First-principles data

r2SCAN+D3(BJ) run on 3C-SiC finished: ΔE (vs. R3m phase) = 0.12 meV atom⁻¹
MACE-MPA-0 (machine-learned potential) run on HfZrTi2Se8 [Pmm2] (remark: without LO-TO splitting) finished: highest-frequency Γ mode without LO–TO splitting = 194 cm-1
DFT-r2SCAN run on HfNbC2 [P4/mmm] finished: elastic tensor component C13 = 116.4 GPa, elastic tensor component C33 = 632.5 GPa, elastic tensor component C44 = 194.2 GPa, Poisson's ratio from the Hill-averaged bulk and shear moduli = 0.198, isotropic aggregate VP = 7.390 km s⁻¹, transverse elastic wave velocity in the polycrystal = 4.534 km s⁻¹
DFT-PBEsol run on Sr2IrSnO6 [P4/mmm] finished: calculated band gap Eg = 0.00 eV
PBEsol+D3 run on Cd2SSe [P4/mmm], ε = +1.6% along [001], all other strain components zero (remark: without LO-TO splitting) finished: highest-frequency Γ mode without LO–TO splitting = 201 cm-1
DFT-PBEsol run on LuYAl2O6 [P4/mmm], at 8 gigapascals finished: me* = 0.43 m0
rev-vdW-DF2 run on Ge2Au2Te5 [P-3m1], -0.8% uniaxial strain along [1-100] finished: average volume per atom = 25.7 Å³ per atom
DFT-PBE run on RuNiCu [Fmm2] finished: DOS within ~0.2 eV of EF = 1.452 states/eV per atom, mean magnitude of the group velocity on the Fermi surface = 2.518 10⁵ m/s
DFT-PBEsol run on VTe2, 2D sheet finished: magnetic moment per atom = 0.31 Bohr magnetons per atom
SCAN run on YScGaN3 [Imm2], at the lattice parameters of YScInN3 finished: calculated band gap Eg = 1.57 eV
PBE+D3(BJ) run on ZrWS4 [P-6m2], +2% biaxial strain parallel to (0001), zero out-of-plane strain finished: E(ε) − E(0) = 10.18 meV atom⁻¹, ⟨σ∥⟩ (tension positive) = 4.394 GPa
r2SCAN+rVV10 run on WZ InAs finished: E_form = -0.35 eV/atom [measured: InAs (F-43m): formation enthalpy = -58.6 kJ/mol (298 K)]
DFT-PBEsol run on TiTaNb2N4 [P4/mmm] finished: E_form = -1.37 eV/atom
GW (G0W0 from PBE) run on Ga3AlO6 [R3] finished: calculated minimum vertical band gap = 5.054 eV [measured: Al0.5Ga1.5O3 (alloy, monoclinic beta, C2/m): band gap = 5.15 eV (film, XPS energy loss onset)]
CHGNet 0.3.0 (machine-learned potential) run on Ti3MoSi8 [C222], -1% (001) biaxial strain finished: average volume per atom = 13.9 Å³ per atom
DFT-PBEsol run on Fe3Co3Pt2 [Pmmm] finished: DOS within ~0.2 eV of EF = 0.982 states/eV per atom, near-EF spin polarization = -56.04 %, maximum local spin moment = 2.789 μB